When trigonal Pt-Ag compound PtAg2 (P-3m1) is calculated with r²SCAN, the atomic volume is 16.3 Å^3/atom.

When rhombohedral AgNCO (R3m) is calculated with DFT-LDA, the atomic volume is 13.2 Å^3/atom.

When wurtzite zinc telluride (P63mc) (under 6 GPa pressure) is calculated with bond-order (force field), the atomic volume is 25.3 Å^3/atom. Experimentally, ZnTe (P63mc) at ambient pressure has a volume of 27.59 Å³/atom (diffraction).

When tetragonal germanium oxide (under 1.5 GPa pressure) is calculated with r²SCAN+D3(BJ), the atomic volume is 9.2 Å^3/atom. Experimentally, GeO2 (P42/mnm) at ambient pressure has a volume of 9.21 Å³/atom (diffraction).

When tetragonal ordered Mg0.5Cd0.5S (P-4m2) is calculated with GGA-PBEsol, the atomic volume is 23.5 Å^3/atom.

We ran LAK on rhombohedral GaBAs2 (R3m) (biaxially strained by -2.25% in the (0001) plane) and found that its atomic volume is 18.2 Å^3/atom.

We ran GGA-PBEsol on nordenskiöldine (CaB2SnO6) and found that its atomic volume is 11.0 Å^3/atom. Measurements on CaB2SnO6 (R-3) find a volume of 10.96 Å³/atom (diffraction).

We ran PET-OMAD-S (machine-learned potential) on hexagonal beryllium (P63/mmc) (under 6 GPa pressure) and found that its atomic volume is 7.5 Å^3/atom. As measured, Be (P63/mmc) at ambient pressure has a volume of 8.11 Å³/atom (diffraction).

When w-boron nitride is calculated with GGA-PBEsol, the atomic volume is 5.9 Å^3/atom. Experimentally, BN (F-43m) has a volume of 5.91 Å³/atom (diffraction).

When W5Ti3 (R32) is calculated with AM05, the atomic volume is 15.8 Å^3/atom.

When zinc blende boron monophosphide (F-43m) ([111] axis strained uniaxially by -1%) is calculated with TPSS, the atomic volume is 11.6 Å^3/atom. Measurements on unstrained BP (F-43m) find a volume of 11.77 Å³/atom (diffraction).

When CsCl-type MgAu is calculated with optB88-vdW, the atomic volume is 17.8 Å^3/atom. As measured, it has a volume of 17.31 Å³/atom (diffraction).

We ran r²SCAN on rock salt scandium monoarsenide (biaxially strained by +2.4% in the (001) plane) and found that its atomic volume is 21.3 Å^3/atom. In experiments on unstrained ScAs (Fm-3m), the volume is 20.39 Å³/atom (diffraction).

We ran PET-OMat-S (machine-learned potential) on B2 CuPd and found that its atomic volume is 13.6 Å^3/atom. As measured, CuPd (Pm-3m) has a volume of 13.34 Å³/atom (diffraction).

We ran PET-OMAD-S (machine-learned potential) on rock-salt NaBr (Fm-3m) and found that its atomic volume is 26.1 Å^3/atom. When it is measured, the volume is 26.64 Å³/atom (diffraction).

We ran CHGNet 0.3.0 (machine-learned potential) on tetragonal ordered Mg0.5Zn0.5O (P-4m2) (biaxially strained by -2% in the (100) plane) and found that its atomic volume is 12.1 Å^3/atom.

We ran GGA-PBEsol on rock salt niobium(IV) carbide (Fm-3m) and found that its atomic volume is 11.0 Å^3/atom. When it is measured, the volume is 11.16 Å³/atom (diffraction).

We ran r²SCAN+rVV10 on alpha-Zr2N2S and found that its atomic volume is 14.5 Å^3/atom. Experimentally, it has a volume of 14.43 Å³/atom (diffraction).

We ran CHGNet 0.3.0 (machine-learned potential) on AlB2-type scandium diboride (P6/mmm) (biaxially strained by -0.8% in the (10-10) plane) and found that its atomic volume is 10.0 Å^3/atom. As measured, unstrained ScB2 (P6/mmm) has a volume of 10.08 Å³/atom (diffraction).

When tetragonal Ru-Ni compound RuNi (P4/mmm) is calculated with CHGNet 0.3.0 (machine-learned potential), the atomic volume is 12.3 Å^3/atom.

We ran PET-OMat-S (machine-learned potential) on L12 Pt3Zn and found that its atomic volume is 15.1 Å^3/atom. Measurements on it find a volume of 14.75 Å³/atom (diffraction).

When HfTaNbN3 (I4mm) is calculated with GGA-PBEsol, the atomic volume is 10.8 Å^3/atom.

We ran GGA-PBEsol on CdO (Fm-3m) (+1.5% biaxial strain in the (111) plane) and found that its atomic volume is 13.1 Å^3/atom. Experiment gives unstrained CdO (Fm-3m) a volume of 12.95 Å³/atom (diffraction).

When ScInN2 (P3m1) is calculated with GGA-PBE, the atomic volume is 15.3 Å^3/atom.

We ran DFT-LDA on cubic zirconium cobalt arsenide (ZrCoAs) (F-43m) and found that its atomic volume is 15.6 Å^3/atom.

We ran SCAN on B1 zirconium monocarbide and found that its atomic volume is 13.0 Å^3/atom. As measured, it has a volume of 12.98 Å³/atom (298 K, diffraction).

When cubic copper silver bromide (Cu3AgBr4) (Pm-3m) is calculated with GGA-PBEsol, the atomic volume is 19.6 Å^3/atom.

We ran r²SCAN on layered perovskite K2MgF4 and found that its atomic volume is 14.6 Å^3/atom.

We ran PET-MAD-S 1.6+D3(BJ) (machine-learned potential) on orthorhombic B2NP (Amm2) ([100] axis strained uniaxially by -1.5%) and found that its atomic volume is 10.4 Å^3/atom.

When rock-salt TiN (Fm-3m) is calculated with PW91, the atomic volume is 9.6 Å^3/atom. Experimentally, it has a volume of 9.49 Å³/atom (diffraction).

We ran GGA-PBEsol on WTiC (R3m) and found that its atomic volume is 12.4 Å^3/atom.

We ran DFT-LDA on tetragonal Al2PN (P-4m2) and found that its atomic volume is 14.5 Å^3/atom.